Simulation summary

## open-framework Si (Si24) (space group Cmcm)
PET-OMat-S (machine-learned potential) results
incompressibility: 75 GPa
observed: bulk modulus 91 GPa (powder, synchrotron X-ray diffraction in a diamond anvil cell)

## YNbIr2Sb2 (space group Pmn21)
PBEsol results
incompressibility: 146 GPa

## HgZnS2 (space group Pmc2_1)
Stillinger-Weber (force field) results
incompressibility: 73 GPa

## RhCoAl2 (space group Fm-3m)
SevenNet-l3i5 (machine-learned potential) results
incompressibility: 206 GPa

## Sr4Cd2Bi3Sb (space group Cm)
MACE-MPA-0 (machine-learned potential) results
incompressibility: 26 GPa

## SrMg2Pt (space group Cmcm)
PBEsol results
incompressibility: 45 GPa

## ZrSHBr (space group R3m)
PET-OMat-S+D3(BJ) (machine-learned potential) results
incompressibility: 44 GPa

## LaCe3Ni4Bi4 (space group P-43m)
PET-OMat-S (machine-learned potential) results
incompressibility: 73 GPa

## Li2CdSiSe4 (space group I-42m)
PET-OMAD-S (machine-learned potential) results
incompressibility: 37 GPa

## MgTi2Mo (space group P4/mmm)
optPBE-vdW results
incompressibility: 92 GPa

## MgSc6Ir5 (space group Immm)
PBEsol results
incompressibility: 153 GPa

## Hf6GaP2 (space group P-62m)
PBEsol results
incompressibility: 150 GPa

## Sc2Zr2Se5S (space group Pm)
SevenNet-0 (machine-learned potential) results
incompressibility: 30 GPa

## MgHgZnS3 (space group Imm2)
PBEsol results
incompressibility: 65 GPa

## Sr5Ca3Ni4 (space group P1)
PET-OMat-S (machine-learned potential) results
incompressibility: 17 GPa

## Hf5In2 (space group C2/m)
PBEsol results
incompressibility: 106 GPa

## TiWCoRu5Al4 (space group Pmm2)
PET-OMat-S (machine-learned potential) results
incompressibility: 208 GPa

## LaPtAu3 (space group Imm2)
r2SCAN results
incompressibility: 116 GPa

## Nb4Fe2NiPtSn4 (space group I-4)
r2SCAN results
incompressibility: 167 GPa

## BaTaO3 (space group Pm-3m)
r2SCAN results
incompressibility: 196 GPa

## GaAl4AsSb4 (space group Imm2)
PET-OMat-S (machine-learned potential) results
incompressibility: 50 GPa

## VPt2SSe5 (space group Cm)
rVV10 results
incompressibility: 45 GPa

## Fe5Ir4 (space group I4/mmm)
r2SCAN results
remark: not the ground state
incompressibility: 227 GPa

## Nb3VMo2Si4 (space group Amm2)
PET-MAD-S 1.6 (machine-learned potential) results
incompressibility: 179 GPa

## Cd4SeTe2S (space group Pm)
LDA results
incompressibility: 51 GPa

## Cs4BeAs2 (space group R-3m)
PBE0+SOC results
incompressibility: 13 GPa

## MnIr4 (space group I4/m)
PBEsol results
remark: not the ground state
incompressibility: 308 GPa

## La4Zn4AlIn3 (space group Pm)
r2SCAN results
incompressibility: 55 GPa

## Cs3KNa2P3H3 (space group R3)
PET-MAD-S 1.6+D3(BJ) (machine-learned potential) results
incompressibility: 16 GPa

## RbNaTlBi (space group R3m)
PBEsol results
incompressibility: 14 GPa

## Ti4Ni3PtGe4 (space group P-43m)
SevenNet-0 (machine-learned potential) results
incompressibility: 137 GPa

## HgAsP (space group R3m)
PBEsol results
incompressibility: 28 GPa